DFT results

When Zr2VFe3 intermetallic (R-3m) (spins parallel) is calculated with PBEsol+SOC, the average DOS within approximately ±0.2 eV of the Fermi level is 0.991 states/eV per atom, the maximum local spin moment is 0.840 μB and the largest single-atom μ_orb (magnitude) is 0.043 μB.
When the barium sodium antimonide BaNa6Sb (R-3m) is calculated with DFT (PBEsol), the average DOS within approximately ±0.2 eV of the Fermi level is 0.566 states/eV per atom.
When L21 GdAg2In (+2.25% shear strain between [110] and [001]) is calculated with hybrid DFT (HSE06), the average DOS within approximately ±0.2 eV of the Fermi level is 0.278 states/eV per atom, the DOS spin polarization near EF is -15.38 % and the maximum local spin moment is 7.118 μB.
When Sc3ZrNi2 intermetallic (P4/mmm) (on the lattice of Sc3ZrPd2) is calculated with DFT (r2SCAN), the average DOS within approximately ±0.2 eV of the Fermi level is 1.027 states/eV per atom.
We ran DFT (LDA) on Hf2IrRhPd2Ga2 (P-4m2) (on the lattice of Hf2IrRhCo2Ga2) and found that its average DOS within approximately ±0.2 eV of the Fermi level is 0.556 states/eV per atom.
We ran DFT (r2SCAN) on PdSn intermetallic (Pnma) (-0.75% uniaxial strain along [100]) and found that its average DOS within approximately ±0.2 eV of the Fermi level is 0.234 states/eV per atom, its E(ε) − E(0) is 0.182 meV/atom and its longitudinal stress in uniaxial tension (+) or compression (−) is -0.514 GPa.
We ran HISS on SrCd3Au4 intermetallic (P3m1) and found that its average DOS within approximately ±0.2 eV of the Fermi level is 0.343 states/eV per atom.
We ran WC on CrB-type NbB and found that its average DOS within approximately ±0.2 eV of the Fermi level is 0.239 states/eV per atom and its mean Fermi velocity ⟨vF⟩ is 5.916 10⁵ m/s.
We ran DFT (r2SCAN) on IrCu5 (Cmmm) (on the lattice of IrNi5) and found that its average DOS within approximately ±0.2 eV of the Fermi level is 0.444 states/eV per atom.
When Nb2Cu3 (I4/mmm) is calculated with DFT (LDA), the average DOS within approximately ±0.2 eV of the Fermi level is 0.690 states/eV per atom.
Measurements on SrRuO3 (Pnma) find an ordered moment of 1.4 μB (for Ru, neutron powder diffraction). When the strontium ruthenium oxide SrRuO3 (Imma) is calculated with DFT (r2SCAN), the average DOS within approximately ±0.2 eV of the Fermi level is 0.243 states/eV per atom, the DOS spin polarization near EF is -98.46 % and the maximum local spin moment is 1.427 μB.
We ran r2SCAN-L on WIrCoCu intermetallic (F-43m) (at 2 GPa) and found that its average DOS within approximately ±0.2 eV of the Fermi level is 0.504 states/eV per atom, its mean Fermi velocity ⟨vF⟩ is 3.055 10⁵ m/s, its DOS spin polarization near EF is 75.87 % and its maximum local spin moment is 1.110 μB.